r2SCAN+D3(BJ) predicts that C₂₄H₂₈N₂O₄ (C2/c, no. 15) has a volume of 9 Å³ per atom. Measurements on it find a volume of 9.47 Å³/atom (173 K, diffraction).

GGA-PBEsol gives YNiCuZn (R3m, no. 160) (uniaxial [11-20] strain of -2%) a volume of 16 Å³ per atom.

GGA-PBEsol gives Cu₃AgCd₂Si₂Se₄Te₄ (C2, no. 5) a volume of 25 Å³ per atom.

r²SCAN predicts that LiAl₂B₆ (P6/mmm, no. 191) has a volume of 8 Å³ per atom.

r²SCAN gives Ta₂Zr₂S₆TeSe (Cm, no. 8) a volume of 24 Å³ per atom.

GGA-PBEsol predicts that HfTi₃O₈ (Cm, no. 8) has a volume of 12 Å³ per atom.

r²SCAN predicts that TaWV₂C₄ (C2/m, no. 12) has a volume of 10 Å³ per atom.

GGA-PBEsol predicts that TbRu4Au (F-43m) has a volume of 16 Å³ per atom.

GGA-PBEsol gives ScPO₄ (P6₂22, no. 180) a volume of 18 Å³ per atom. When ScPO4 (I41/amd) is measured, the volume is 10.50 Å³/atom (diffraction).

rev-vdW-DF2 predicts that TiMo3Se5Te3 (Cm) (+0.75% biaxial strain in the (100) plane) has a volume of 23 Å³ per atom.

rVV10 gives FeNb₂S₆ (Cm, no. 8) (uniaxial [010] strain of -1.6%) a volume of 19 Å³ per atom.

GAM gives Ba₄Ni (Fdd2, no. 43) (biaxial ε∥ = +1%, (001) plane) a volume of 55 Å³ per atom.

r²SCAN gives Ti₅Zn₂Al (I4/mmm, no. 139) a volume of 16 Å³ per atom.

GGA-PBEsol gives Y₈Te₃ (R-3m, no. 166) a volume of 31 Å³ per atom.

PET-OMat-S (machine-learned potential) predicts that Ga2AlB2N5 (R3m) has a volume of 9 Å³ per atom.

GGA-PBEsol predicts that ScZr₂In₃ (Cmmm, no. 65) (biaxial ε∥ = -1.2%, (010) plane) has a volume of 21 Å³ per atom.